First-principles data

Within DFT (PBE), an atomically thin sheet of Mo2Se2STe (remark: doubtful) is found to have an ionization energy of 4.9 eV.
Within DFT (PBEsol), HfTiNi2Si4 (Pm) ([100] axis strained uniaxially by -2%) is found to have a calculated band gap of 0.0 eV.
Within MACE-MPA-0+D3(BJ) (machine-learned potential), mercury(I) tellurite (Hg2TeO3) (Pma2) (pressure: 1 GPa) (remark: doubtful: it relaxed to a cell whose proportions differ from the given one's by over 8%) is found to have a volume of 18 Å³/atom. In the lab, Hg2TeO3 (Pma2) at ambient pressure shows a volume of 19.69 Å³/atom (diffraction).
Within LAK, PbCdSe2 (P3m1) (pressure: 2 GPa) is found to have a calculated band gap of 1.3 eV.
Within DFT (PBEsol), Sc4YN5 (Immm) is found to have a volume of 12 Å³/atom.
Within DFT (PBE), TbFe6Ge4 (P-6m2) is found to have an energy of formation of -0.2 eV/atom.
GaB4As5 (Cm) was studied in DFT (PBEsol), where its hole mass (harmonic mean over directions) equals 0.239 m_e.
Within PET-MAD-S 1.6 (machine-learned potential), an atomically thin sheet of Ga2SeS (remark: without LO-TO splitting) is found to have a top optical phonon of 349 cm-1.
Within PBE+D3, hcp lithium metal is found to have a lowest optical phonon at the zone centre (negative if imaginary) of 126.4 cm⁻¹.
AuNiPdSb (P3m1) was studied in DFT (PBEsol), where its volume equals 18 Å³/atom.
tantala (Ta2O5) (Pmm2) ([010] axis strained uniaxially by -1.5%) was studied in optB88-vdW, where its hole mass (harmonic mean over directions) equals 1.811 m_e.
Cd3SSeTe (P3m1) was studied in PET-OMat-S (machine-learned potential), where its energy of formation equals -0.5 eV/atom.
TiVSi4 (F222) was studied in MS2, where its density of states within about 0.2 eV of the Fermi level equals 0.320 states/eV per atom.
HfRuPtSi2 (I-4m2) was studied in PET-OMat-S (machine-learned potential), where its volume equals 16 Å³/atom.
PtNi3Si4 (Cmc21) ([010] axis strained uniaxially by +1.6%) was studied in GFN1-xTB (tight binding) (remark: doubtful: it relaxed to a cell whose proportions differ from the given one's by over 8%), where its energy relative to the unstrained cell equals 0.838 meV/atom and its uniaxial stress, positive in tension equals 0.896 GPa.
BST50 (BaSrTi2O6) (Pm) ([100] axis strained uniaxially by -3%) was studied in PET-OMAD-S (machine-learned potential), where its volume equals 12 Å³/atom.
SnSi3CGe3 (Pmm2) (-2.4% (001) biaxial strain) was studied in DFT (r2SCAN), where its density of states within about 0.2 eV of the Fermi level equals 0.108 states/eV per atom, its energy relative to the unstrained cell equals 12.40 meV/atom and its mean in-plane stress, positive in tension equals -4.298 GPa.
Within DFT (PBE), BaZrAl4Ge4 (P2/m) (-0.5% (001) biaxial strain) is found to have a lattice constant a of 6.986 Å, a lattice constant b of 4.246 Å, a lattice constant c of 7.440 Å, a density of 4.718 g/cm³, a mean distance to the nearest neighbour of 2.632 Å and a shortest distance from Ba to its first shell of neighbours of 3.129 Å.
Within DFT (r2SCAN), Pb2TiSnO6 (P4/mmm) is found to have a lattice constant a of 4.021 Å, a lattice constant c of 7.995 Å, a density of 8.696 g/cm³ and a mean distance to the nearest neighbour of 2.140 Å.
TiWZn6 (P4/mmm) was studied in PET-OMat-S (machine-learned potential), where its volume equals 15 Å³/atom.
Within DFT (r2SCAN), FeMoPBi (P3m1) is found to have a density of states at the Fermi level of 0.680 states/eV per atom, a mean Fermi velocity of 3.059 10⁵ m/s, a spin polarisation near the Fermi level of -52.49 % and a largest spin moment on one atom of 1.879 μB.
Within MACE-MPA-0 (machine-learned potential), Hg4S2SeTe (P3m1) is found to have a volume of 31 Å³/atom.
Within WC, rock-salt NbC (Fm-3m) (at 1.5 GPa) is found to have a density of states within about 0.2 eV of the Fermi level of 0.359 states/eV per atom and a mean Fermi velocity of 8.220 10⁵ m/s.
A sheet of SnGeSe2 (+3.6% biaxial strain in its plane) was studied in GLLB-SC, where its hole mass (harmonic mean over directions) equals 0.496 m_e.
LaNi4Ga (P-6m2) was studied in optB88-vdW (remark: doubtful: it includes the strain energy of another functional's geometry), where its energy of formation equals -0.4 eV/atom.
simple cubic silicon was studied in DFT (PBE), where its bulk modulus equals 102 GPa. In the lab, Si (cubic) shows a bulk modulus of 97.8 GPa (single crystal, 293 K, from single-crystal elastic constants).
TiNbO4 (I-4m2) (+0.8% uniaxial strain along [110]) was studied in DFT (r2SCAN), where its calculated band gap equals 0.0 eV.
Within DFT (PBEsol), TaSiC2 (P63mc) is found to have an energy of formation of 0.1 eV/atom.
TiGeO4 (Cmmm) was studied in DFT (PBEsol), where its density equals 5.143 g/cm³, its mean distance to the nearest neighbour equals 1.912 Å, its lattice constant a equals 6.404 Å, its lattice constant b equals 6.429 Å, its lattice constant c equals 2.894 Å and its mean distance from the Ti site to its 6 nearest neighbours equals 1.948 Å.
Within DFT (PBEsol), cesium lithium chromate (CsLiCrO4) (F-43m) (+3% (111) biaxial strain) (remark: without LO-TO splitting) is found to have a top optical phonon of 939 cm-1.
TiIr2PdSi4 (Pm) was studied in DFT (PBEsol), where its density equals 9.536 g/cm³, its mean distance to the nearest neighbour equals 2.464 Å, its lattice constant a equals 4.994 Å, its lattice constant b equals 3.949 Å, its lattice constant c equals 5.784 Å and its β of the conventional cell equals 96.20 °.
ZrHfN2 (P4/mmm) was studied in PET-MAD-S 1.6 (machine-learned potential), where its volume equals 12 Å³/atom.